PET-MAD-S 1.6 (machine-learned potential) predicts that GaInSc4N6 (C2/m) has a volume of 11.3 Å³/atom.
DFT-r2SCAN predicts that kyanite (Al2SiO5) has a computed smallest direct gap of 6.752 eV. In the lab, it shows a band gap of 9.4 eV (kyanite, 300 K, normal-incidence specular reflectance).
MACE-MPA-0+D3(BJ) (machine-learned potential) gives ScTaO4 (Cmmm) (+1.6% biaxial strain in the (001) plane) a volume of 12.2 Å³/atom.
SevenNet-l3i5 (machine-learned potential) predicts that RuHfSr2O6 (P4/mmm) (-1.5% biaxial strain in the (110) plane) has an energy relative to the unstrained cell of 6.802 meV/atom and a mean in-plane stress, positive in tension of -5.565 GPa.
DFT-r2SCAN gives ZnCd4Te5 (Imm2) an energy of formation of -0.56 eV/atom.
PET-OMAD-S (machine-learned potential) predicts that NbVC2 (P4/mmm) has an energy of formation of -0.50 eV/atom.
LDA (VWN) predicts that stannous oxide (SnO) (Pmn21) (+1% uniaxial strain along [001]) has a computed band gap of 1.27 eV. In experiments on unstrained SnO (P4/nmm), the band gap is 0.7 eV.
PET-OMAD-S+D3(BJ) (machine-learned potential) predicts that TiSi3C4 (R3m) has a lowest optical phonon at the zone centre (negative if imaginary) of 104.3 cm⁻¹.
PET-OMat-S (machine-learned potential) predicts that Ga2InMn9 (P-62m) (+2% biaxial strain in the (0001) plane) has an energy relative to the unstrained cell of 3.433 meV/atom and a mean in-plane stress, positive in tension of 1.598 GPa.
DFT-PBEsol predicts that Mg4TeSeS2 (Cm) (remark: doubtful) has a hole mass (harmonic mean over directions) of 0.640 m_e.
DFT-PBE gives Ir2LiNaO4 (P2/m) a computed smallest direct gap of 1.427 eV.
PBE+D3(BJ) predicts that In2AgAu2 (P3m1) (+4.5% biaxial strain in the (0001) plane, other dimensions held) has an energy relative to the unstrained cell of 34.50 meV/atom and a mean in-plane stress, positive in tension of 5.349 GPa.
DFT-PBE predicts that SnGe (P63mc) has an energy of formation of 0.06 eV/atom.
DFT-r2SCAN gives PbCl2-type barium fluoride a hole mass (harmonic mean over directions) of 2.377 m_e.
PBEsol+D3(BJ) predicts that rocksalt potassium fluoride (+3.6% biaxial strain in the (111) plane) has an energy relative to the unstrained cell of 7.665 meV/atom and a mean in-plane stress, positive in tension of 1.817 GPa.
DFT-PBE gives TiNbMo2O10 (P4mm) a density of 4.049 g/cm³, a mean distance to the nearest neighbour of 1.759 Å, a lattice constant a of 6.925 Å and a mean distance from the Ti site to its first shell of neighbours of 1.686 Å.